Computed values

When BeLi2GeS4 (space group I-42m) is calculated with DFT-HSE06, the calculated energy gap is 3.01 eV.
When VO(SeO3) (vanadyl selenite) (space group P21/c) is calculated with DFT-r2SCAN, the density ρ is 4.16 g/cc, the energy above the lowest-energy combination of other phases is 30 meV per atom and the E_coh is 4.79 eV atom⁻¹.
We ran DFT-HSE06 on PtAgO2 (space group P2/m) and found that its calculated energy gap is 1.66 eV.
We ran r²SCAN+rVV10 on the (11-21) surface of PF5 (space group P63/mmc) and found that its surface energy γ is 0.12 J m⁻².
When Sn2BeZnN4 (space group I-4) is calculated with DFT-r2SCAN, the V/N is 12.2 Å^3/atom.
We ran the RPA on the bulk modulus (on r²SCAN's orbitals) on RuOs (space group P-6m2) and found that its B_0 (RPA) is 376 GPa.
When HfTe4 (space group P4/mcc) is calculated with r²SCAN+rVV10, the K_0 is 32 GPa.
When MnSn2 (manganese distannide) (space group I4/mcm) is calculated with DFT-r2SCAN, the K_0 is 56 GPa.
We ran AFQMC on cohesion (with the RPA's size correction) on Mg2Si2AsP3 (space group C2) and found that its auxiliary-field QMC cohesive energy E_coh is 3.76 eV atom⁻¹ and its correlation fraction of the cohesive energy (E_coh^corr/E_coh) is 43 %.
When Rb2AsS3 (space group C2/m) is calculated with r²SCAN+rVV10, the magnetic moment per atom is 0.00 μB per atom.
When Ca3Sr5Si4 (space group Pm) is calculated with r²SCAN+rVV10, the V/N is 30.7 Å^3/atom.
When Y2Si3O9 (space group P63/mcm) is calculated with r²SCAN+rVV10, the magnetic moment per atom is 0.00 μB per atom.
We ran DFT-r2SCAN on GeSiS3 (space group P21/c) and found that its incompressibility is 14 GPa, its modulus of elasticity in shear is 10 GPa and its elastic modulus is 24 GPa.
When a (100)-oriented surface of TaRuO4 (space group Cmmm) is calculated with DFT-r2SCAN, the electron work function is 5.38 eV.
When norbergite (Mg3SiO4F2) is calculated with DFT-r2SCAN, the V/N is 10.5 Å^3/atom. When it is measured, the volume is 10.38 Å³/atom (296 K, diffraction).
When hexagonal antiperovskite Ba3SbN is calculated with DFT-r2SCAN, the V/N is 33.4 Å^3/atom.
When BiMg2N (space group R-3m) is calculated with r²SCAN+rVV10, the V/N is 17.4 Å^3/atom.
We ran DFT-r2SCAN on the (100) surface of Mn23B6 (space group Fm-3m) and found that its surface energy γ is 2.40 J m⁻².
When Cu2CaO4 (space group I41/a) is calculated with r²SCAN+rVV10, the K_0 is 137 GPa.
When Al4CdAs4S (space group Cm) is calculated with r²SCAN+rVV10, the density ρ is 3.98 g/cc, the energy above the lowest-energy combination of other phases is 4 meV per atom and the E_coh is 3.82 eV atom⁻¹.
We ran DFT-r2SCAN on eta2-AlCu and found that its V/N is 13.7 Å^3/atom. When it is measured, the volume is 14.03 Å³/atom (diffraction).
We ran DFT (HSE06) on MgTiVO4 (space group Imma) (start: HSE06) and found that its HSE06 generalized Kohn–Sham gap underlying the G₀W₀ calculation is 1.91 eV.
When the (102) surface of CaRhBi2 (space group P4/nmm) is calculated with DFT-r2SCAN, the surface energy γ is 0.60 J m⁻².
We ran DFT-r2SCAN on AlTi8C4 (space group P63/mmc) and found that its magnetic moment per atom is 0.00 μB per atom.